* tetragonal RbLi₂TeCl (space group #107): r2SCAN + SOC electronic band gap at the r2SCAN+SOC level 2.64 eV
* tetragonal ordered Ba₀.₂₅Sr₀.₇₅Cl₂ (space group #139): r2SCAN + SOC electronic band gap at the r2SCAN+SOC level 5.81 eV
* Rb3Li2TiF9 (space group P-3m1): r2SCAN + SOC electronic band gap at the r2SCAN+SOC level 3.91 eV
* triclinic Sr₂Zn₇F₁₈ (space group #2): r2SCAN + SOC electronic band gap at the r2SCAN+SOC level 4.91 eV
* C9H10N4O3 (space group P-1): r2SCAN + SOC electronic band gap at the r2SCAN+SOC level 3.06 eV
* CaLaPTe (space group R3m): r2SCAN + SOC electronic band gap at the r2SCAN+SOC level 0.95 eV
* Fr5CuO2Se (space group P4/mmm): r2SCAN + SOC electronic band gap at the r2SCAN+SOC level 0.61 eV
* RbKAgBr3 (space group P21/m): r2SCAN + SOC electronic band gap at the r2SCAN+SOC level 2.90 eV
* KPbPaS4 (space group Imma): r2SCAN + SOC electronic band gap at the r2SCAN+SOC level 1.53 eV
* ThRuH6 (space group R-3m): r2SCAN + SOC electronic band gap at the r2SCAN+SOC level 2.40 eV
* SbOF (space group Pbca): r2SCAN + SOC electronic band gap at the r2SCAN+SOC level 3.64 eV
* orthorhombic K₂LiPSe₄ (space group #70): r2SCAN + SOC electronic band gap at the r2SCAN+SOC level 1.84 eV
* orthorhombic Ba₂MgSb₂ (space group #72): r2SCAN + SOC electronic band gap at the r2SCAN+SOC level 0.86 eV
* tetragonal Rb₂Cu₂TiS₄ (space group #132): r2SCAN + SOC electronic band gap at the r2SCAN+SOC level 1.84 eV [measured: band gap 2.19 eV (optical absorption)]
* Li3Tl3CdBr8 (space group R-3m): r2SCAN + SOC electronic band gap at the r2SCAN+SOC level 2.17 eV
* monoclinic Fr₂Mg₃F₈ (space group #12): r2SCAN + SOC electronic band gap at the r2SCAN+SOC level 6.02 eV
* orthorhombic BaF2 (space group Pnma): r2SCAN + SOC electronic band gap at the r2SCAN+SOC level 7.72 eV [measured: BaF2 (cubic fluorite, Fm-3m): band gap 11.0 eV]
* AgTaF6 (space group R-3): r2SCAN + SOC electronic band gap at the r2SCAN+SOC level 3.70 eV
* TlTiVO6 (space group P42nm): r2SCAN + SOC electronic band gap at the r2SCAN+SOC level 0.91 eV
* monoclinic Y₃TiO₅(OH)₃ (space group #11): r2SCAN + SOC electronic band gap at the r2SCAN+SOC level 4.45 eV
* tetragonal In₂PoS₂ (space group #109): r2SCAN + SOC electronic band gap at the r2SCAN+SOC level 1.36 eV
* LiTl2AsBr6 (space group R-3): r2SCAN + SOC electronic band gap at the r2SCAN+SOC level 2.72 eV
* orthorhombic Cd₂ZnSe₃ (space group #44): r2SCAN + SOC electronic band gap at the r2SCAN+SOC level 1.13 eV [measured: Cd2ZnSe3 (alloy, P63mc): band gap 1.99 eV (295 K, photoluminescence)]
* orthorhombic Fr₄HBr₃ (space group #65): r2SCAN + SOC electronic band gap at the r2SCAN+SOC level 3.22 eV